First-principles data

NbRuAl2 [P4/mmm] was studied in revTPSS, where its V/N equals 14.9 Å³/atom.

Within r²SCAN, molybdenum dinitride (MoN$_2$) [P$\bar{6}$m2, #187] (-2% biaxial strain parallel to (0001)) is found to have a V/N of 9.2 Å³/atom.

TiAgInSn [Pmmm, #47] was studied in r²SCAN, where its V/N equals 19.6 Å³/atom.

Within vdW-DF2, HgSiF6 [R-3] is found to have a V/N of 13.3 Å³/atom.

Within LDA, Ga6Se5S [Cm] is found to have a V/N of 23.2 Å³/atom.

Within r2SCAN+rVV10, BaNi$_2$Si [Pmmn, #59] is found to have a V/N of 19.5 Å³/atom.

tetragonal zircon BiVO4 [I41/amd] was studied in SevenNet-l3i5 (machine-learned potential), where its V/N equals 14.8 Å³/atom. Experimentally, it has a volume of 14.63 Å³/atom (diffraction).

Within r²SCAN, MgZnCuInS$_4$ [I$\bar{4}$, #82] is found to have a V/N of 21.1 Å³/atom.

Within LDA, Sn3GeTe4 [Pm-3m] is found to have a V/N of 29.1 Å³/atom.

Within CHGNet 0.3.0 (machine-learned potential), BaSrMgMoO$_6$ [F$\bar{4}$3m, #216] (at a pressure of 20 GPa) is found to have a V/N of 11.8 Å³/atom.

Within r²SCAN, BaCdBiF [P4/nmm] is found to have a V/N of 27.0 Å³/atom.

Within PBEsol, CaPdBi$_2$O$_6$ [R3, #146] is found to have a V/N of 13.8 Å³/atom.

Within WC, Zn$_2$SiGePAs$_3$ [P1, #1] is found to have a V/N of 21.7 Å³/atom.

MnPd$_2$Pb [Fm$\bar{3}$m, #225] (+2.4% biaxial strain parallel to (001)) was studied in r²SCAN, where its V/N equals 17.4 Å³/atom.

Within HSE12+SOC, YRu2GeSi [I4mm] (+3% biaxial strain in the (001) plane) is found to have a V/N of 17.5 Å³/atom.

SrAuCuGe$_2$ [I$\bar{4}$m2, #119] (+2.25% biaxial strain parallel to (001)) was studied in LDA, where its V/N equals 19.5 Å³/atom.

Within r²SCAN, Hf$_2$CN [Pnnm, #58] is found to have a V/N of 12.1 Å³/atom.

SrAg2GaSn [C2] was studied in optPBE-vdW, where its V/N equals 24.5 Å³/atom.

Mg$_4$Ag$_3$In [P4/mmm, #123] was studied in vdW-DF-C09, where its V/N equals 18.8 Å³/atom.

Within optPBE-vdW, Sr$_2$MgTeO$_6$ [C2/m, #12] is found to have a V/N of 12.9 Å³/atom.

Ta$_2$NbAsP$_2$ [Amm2, #38] (ε_[001] = -3%, uniaxial) was studied in MACE-MPA-0 (machine-learned potential), where its V/N equals 15.9 Å³/atom.

Within PET-OMat-S+D3(BJ) (machine-learned potential), ordered Mg$_{0.75}$Zn$_{0.25}$S [P$\bar{4}$3m, #215] is found to have a V/N of 21.5 Å³/atom.

Mg$_3$Hf$_2$TiZr$_3$Pd$_3$ [Cmm2, #35] was studied in HSE06, where its V/N equals 19.5 Å³/atom.

Ti$_2$MoAlN$_2$ [Imm2, #44] (at a pressure of 16 GPa) was studied in HSE06, where its V/N equals 11.0 Å³/atom.